According to r2SCAN+D3(BJ), C12H24N2S2 in P-1 (at 4.5 GPa) has a lattice constant a of 4.096 Å, a lattice constant b of 5.723 Å, a lattice constant c of 13.30 Å, a density of 1.513 g/cm³, a mean distance to the nearest neighbour of 1.122 Å and a shortest distance from S to its first shell of neighbours of 1.663 Å.
According to r2SCAN+D3(BJ), SnPtSSe3 in P3m1 has a lattice constant a of 3.723 Å, a lattice constant c of 11.45 Å, a density of 7.041 g/cm³, a mean distance to the nearest neighbour of 2.572 Å, a shortest distance from Pt to its first shell of neighbours of 2.442 Å and a longest distance from Pt to its first shell of neighbours of 2.501 Å.
According to r²SCAN, MoSiC2 in P-4m2 has a lattice constant a of 3.132 Å, a lattice constant c of 4.793 Å, a density of 5.230 g/cm³, a mean distance to the nearest neighbour of 1.940 Å, a shortest distance from C to its first shell of neighbours of 1.906 Å and a longest distance from C to its first shell of neighbours of 2.041 Å.
According to GGA-PBEsol, Li2HCl in R-3m has a lattice constant a of 3.334 Å, a lattice constant c of 15.98 Å, a density of 1.630 g/cm³, a mean distance to the nearest neighbour of 2.295 Å, a shortest distance from Li to its first shell of neighbours of 2.245 Å and a longest distance from Li to its first shell of neighbours of 2.446 Å.
In experiments on NiPS3 (C2/m), a = 5.812 Å (on the paper's own axes). At the r2SCAN+rVV10 level, NiPS3 in C2/m (+1% uniaxial strain along [100]) shows a lattice constant a of 5.857 Å, a lattice constant b of 10.02 Å, a lattice constant c of 6.624 Å, a density of 3.325 g/cm³, a mean distance to the nearest neighbour of 2.114 Å and a shortest distance from Ni to its first shell of neighbours of 2.442 Å.
According to HSE, ordered Mg0.2Cd0.8S0.8Te0.2 in R3m (uniaxial strain ε = -1.2% along [0001]) has a lattice constant a of 4.242 Å, a lattice constant c of 51.11 Å, a density of 4.565 g/cm³, a mean distance to the nearest neighbour of 2.543 Å, a shortest distance from Cd to its first shell of neighbours of 2.523 Å and a longest distance from Cd to its first shell of neighbours of 2.822 Å.
At the GGA-PBEsol level, Ag2Au6InSb in C2 shows a lattice constant a of 5.029 Å, a lattice constant b of 14.87 Å, a lattice constant c of 5.016 Å, a density of 15.05 g/cm³, a mean distance to the nearest neighbour of 2.893 Å and a β of the conventional cell of 106.0 °.
At the r²SCAN level, Ti5Mg2 in C2/m (uniaxial strain ε = +1.5% along [010]) shows a lattice constant a of 9.525 Å, a lattice constant b of 4.153 Å, a lattice constant c of 6.505 Å, a density of 3.756 g/cm³, a mean distance to the nearest neighbour of 2.882 Å and a shortest distance from Mg to its first shell of neighbours of 2.877 Å.
At the r²SCAN level, PbTaNO2 in P4/mmm shows a lattice constant a of 4.019 Å, a lattice constant c of 4.139 Å, a density of 10.79 g/cm³ and a mean distance to the nearest neighbour of 2.188 Å.
According to r²SCAN, CrAs2 in C2/m has a lattice constant a of 8.841 Å, a lattice constant b of 3.201 Å, a lattice constant c of 7.399 Å, a density of 7.399 g/cm³, a mean distance to the nearest neighbour of 2.462 Å and a β of the conventional cell of 120.1 °.
Experiment gives unstrained AuSn (NiAs type, P63/mmc) a = 4.314, c = 5.512 Å. Experiment gives unstrained AuSn (δ, NiAs type, P63/mmc) a density of 11.74 g/cm³. According to r²SCAN, yuanjiangite (AuSn) (-1% biaxial strain parallel to (0001)) has a lattice constant a of 4.317 Å, a lattice constant c of 5.627 Å, a density of 11.54 g/cm³, a mean distance to the nearest neighbour of 2.838 Å, a shortest distance from Au to its first shell of neighbours of 2.813 Å and a longest distance from Au to its first shell of neighbours of 2.862 Å.
According to r²SCAN, Ag2CdZn3Ga2S8 in P1 (at 8 GPa) has a lattice constant a of 6.259 Å, a lattice constant b of 6.446 Å, a lattice constant c of 7.679 Å, a density of 4.933 g/cm³ and a mean distance to the nearest neighbour of 2.274 Å.